Compound  Symmetry  Case  lab value  Theory  Remark  Result
Ni2ReSn  Fm-3m  -  -  SevenNet-l3i5 (machine-learned potential)  -  lowest Γ-point phonon frequency excluding acoustic modes (imaginary reported as negative) 114.8 cm^-1
EuFe4Ga4Al4  I4/mmm  -  -  PBE+U  -  cell length a 8.846 angstrom; lattice constant c 5.014 angstrom
Co2Pt2VGe  P-6m2  -  -  MACE-MPA-0 (machine-learned potential)  -  atomic volume 13.8 Å³/atom
VSSe  -  sheet  -  BLYP  doubtful  ionization energy 5.61 eV
cubic diamond (C)  -  -  volume = 5.67 Å³/atom (diffraction)  DFT (LDA)  -  atomic volume 5.5 Å³/atom
SnZn3Fe8O16  P-4m2  -  -  PBE+U  -  cell length a 6.072 angstrom; lattice constant c 8.628 angstrom
In2NP  R-3m  -  -  DFT (PBEsol)  -  density of states within about 0.2 eV of the Fermi energy 0.289 states/eV per atom
Pb2SnGeF8  P4mm  -  -  r2SCAN+rVV10  -  computed minimum direct band gap 3.870 eV
Ag2CoAl  P3m1  P = 2.5 GPa  -  DFT (r2SCAN)  -  computed E_gap 0.00 eV
InGaB2N4  P-42m  -  -  DFT (PBE)  -  elastic stiffness coefficient c13 151.0 GPa; elastic stiffness coefficient c33 430.0 GPa; elastic stiffness coefficient c44 143.2 GPa
CaPd2As2  I4/mmm  -  -  DFT (PBEsol)  -  density of states within about 0.2 eV of the Fermi energy 0.364 states/eV per atom
Co3NiSi8  Pm-3m  +2.4% uniaxial deformation along [001]  -  PET-MAD-S 1.6 (machine-learned potential)  -  energy difference ΔE with respect to the unstrained lattice 2.830 meV per atom; σ_uniaxial (tensile > 0) 3.089 GPa
Ga5InN6  P4/mmm  lattice fixed to that of Sc5InN6  -  DFT (PBE)  doubtful  density of states within about 0.4 eV of the Fermi energy 0.072 states/eV per atom
BeZn2SSe2  P3m1  -  -  DFT (r2SCAN)  -  formation enthalpy -0.87 eV/atom
Y2SiO5  Cmcm  -  Y2SiO5 (C2/c): volume = 13.32 Å³/atom (diffraction)  MACE-MPA-0 (machine-learned potential)  -  atomic volume 13.7 Å³/atom
Ga2TeSe  P-6m2  P-6m2 configuration, 5% heteroatomic pairs  -  PET-OMat-S (machine-learned potential)  doubtful: it includes the strain energy of another functional's geometry  relative energy taking the P-6m2 atomic ordering with 30% unlike-species pairs as zero 1.140 meV per atom
Zr4Se7S  -  sheet  -  DFT (PBE)  -  EA 5.50 eV
Fe3P2O10  C2/m  +2% uniaxial strain along [100]  -  DFT (PBE)  -  density of states within about 0.4 eV of the Fermi energy 0.317 states/eV per atom; degree of spin polarisation around EF -31.71 %; largest local spin magnetic moment μ_spin 3.895 μB; energy difference ΔE with respect to the unstrained lattice 1.099 meV per atom; σ_uniaxial (tensile > 0) 1.759 GPa
Pr2CuO4  I4/mmm  -  ordered moment = 0.4 μB (for Cu, neutron diffraction)  DFT (LDA)  -  density of states within about 0.2 eV of the Fermi energy 2.412 states/eV per atom; degree of spin polarisation around EF 97.27 %; largest local spin magnetic moment μ_spin 1.676 μB
LaMnSi  P4/nmm  AFM, alternating (110) planes  -  DFT (r2SCAN)  doubtful: it includes the strain energy of another functional's geometry  energy difference ΔE with respect to the ferromagnetically initialised state -20.39 meV per Mn atom
GdCr4Si2  P42/mnm  -  -  PBE+U  -  magnetic moment 1.02 μB/atom
SrSnTi2Se6  P4/mmm  P = 1.5 GPa  -  DFT (PBE)  -  cell length a 4.970 angstrom; lattice constant c 9.932 angstrom; mass per unit volume 5.253 g/cc; mean nearest-neighbour (NN) spacing 2.685 angstrom; shortest bond length from Sr to its first coordination sphere 3.514 angstrom; maximum first-shell bond length around strontium 3.559 angstrom
Pd  Fd-3m  -  Pd (Fm-3m): shear modulus = 50 GPa; Pd (fcc, Fm-3m): Young's modulus = 124 GPa, Poisson's ratio = 0.39 (298 K, annealed)  MEAM (force field)  -  VRH shear modulus G 84.66 GPa; VRH Young's modulus 215.8 GPa; elastic stiffness coefficient c11 259.0 GPa; elastic stiffness coefficient c12 109.8 GPa; elastic stiffness coefficient c44 92.11 GPa; νH 0.275
VS2  -  nanosheet, lattice fixed to that of WS2  -  DFT (PBE)  -  magnetic moment 0.32 μB/atom